Simulation summary

Calculations on Pb2CGe (No. 186) with MACE-MPA-0 (machine-learned potential) yield an average volume per atom of 25.0 Å^3/atom.
Calculations on SnSi3O8 (No. 65) (uniaxial strain ε = +2.4% along [100]) with SCAN yield an average volume per atom of 8.9 Å^3/atom.
Calculations on CdHgSTe (R3m) with PET-OMat-S (machine-learned potential) yield an average volume per atom of 31.6 Å^3/atom.
Experiment gives unstrained SrTiO3 (Pm-3m) a volume of 11.91 Å³/atom (diffraction). With r²SCAN+rVV10, we obtain for cubic STO (No. 221) (uniaxial strain ε = -1% along [110]) an average volume per atom of 11.8 Å^3/atom.
Calculations on RhRu3 (No. 187) (-1% isotropic strain within the (0001) plane) with PBEsol yield an average volume per atom of 13.1 Å^3/atom.
Calculations on BaHgPbSe3 (P-6) (at 4 GPa) with PBE yield an average volume per atom of 30.6 Å^3/atom.
Calculations on W4Mo3 (Fmm2) (+2% uniaxial strain along [010]) with PBEsol yield an average volume per atom of 15.7 Å^3/atom.
With SevenNet-l3i5 (machine-learned potential), we obtain for Zr2SrBaO6 (No. 44) an average volume per atom of 14.9 Å^3/atom.